First-principles data

At the r²SCAN level, rhombohedral AuAg (R-3m) shows a mean density of states in a window of roughly ±0.2 eV centred on EF of 0.260 states/eV per atom, an avg. Fermi velocity vF of 14.21 10⁵ m/s, an intraband plasma frequency ωp (isotropic average) of 8.967 eV, a ħω_p,ab of 9.194 eV, an ωp ∥ c of 8.493 eV and a ⟨ρλ⟩ (orientational average) of 8.761 10⁻¹⁶ Ω m². In experiments on Au0.5Ag0.5 (alloy, Fm-3m), the plasma energy is 9.02 eV (film, Drude term of a Drude plus two-critical-point model).

According to HSE, rhombohedral ordered Cd0.25Zn0.75O (R3m) has a calculated band-gap energy of 1.7 eV. Measurements on Cd0.25Zn0.75O (alloy, P63mc) find a band gap of 2.46 eV (film, near-band-edge luminescence).

According to GGA-PBEsol, trigonal CsInTe (P3m1) has a bulk modulus B0 of 16 GPa.

At the GGA-PBEsol level, Ta2WTiC4 (Cmmm) shows a frequency of the lowest Γ-point optical mode (negative values denote imaginary frequencies) of 74.23 cm-1.

According to r²SCAN, orthorhombic MgZrTiO5 (Cmc2_1) (at 8 GPa) has a distance from titanium to the furthest atom in its first coordination sphere of 2.150 Å and a change in cell volume of -4.452 %.

At the PET-OMAD-S (machine-learned potential) level, Hf3SnS8 (P2) shows a G_Hill of 38.10 GPa, an E_VRH of 98.41 GPa, a highest Γ-point phonon frequency of the simulation cell of 387.8 cm-1, a ΔH_mix relative to SnS2 (Pbcn) and HfS2 (Pbcn) of 4.337 meV atom⁻¹, a Hill-averaged Poisson ratio of 0.292 and a polycrystalline longitudinal sound velocity of 4.695 km s⁻¹.

According to GGA-PBEsol, SrRhZnAl2 (I4mm) has a bulk modulus B0 of 72 GPa.

According to CAM-B3LYP, monoclinic InNbO4 (P2/c) (+1.5% shear strain between [100] and [010]) has a frequency of the lowest Γ-point optical mode (negative values denote imaginary frequencies) of 121.7 cm-1.

At the PBEsol+D3(BJ) level, B4P3Sb (P3m1) (-0.5% uniaxial strain along [1-100]) shows a calculated band-gap energy of 0.0 eV.

At the PET-MAD-S 1.6 (machine-learned potential) level, orthorhombic ordered Ba2Sb0.5P0.5 (Cmcm) (remark: doubtful: the cell and its end members may not have kept one structure) shows a ΔH_mix relative to Ba2Sb (I4/mmm) and Ba2P (I4/mmm) of 27.16 meV atom⁻¹.

According to DFT-LDA, tetragonal ZrGaAl2 (I4/mmm) (at 5 GPa) has a frequency of the lowest Γ-point optical mode (negative values denote imaginary frequencies) of 70.84 cm-1.

According to RPA@r2SCAN, Zn2SnO4 (I-42m) has a heat of formation of -1.6 eV/atom.

According to PET-OMAD-S+D3(BJ) (machine-learned potential), rhombohedral Zn3InAlS6 (R3m) has a bulk modulus B0 of 70 GPa.

At the r²SCAN level, tetragonal CuAlSe2 (P4_2/m) shows a heat of formation of -0.6 eV/atom.

At the GGA-PBEsol level, FeSn2 (Fmmm) shows a heat of formation of -0.1 eV/atom.

According to HSE, Ga2AlBP4 (P-42m) has a calculated min. direct gap of 1.926 eV.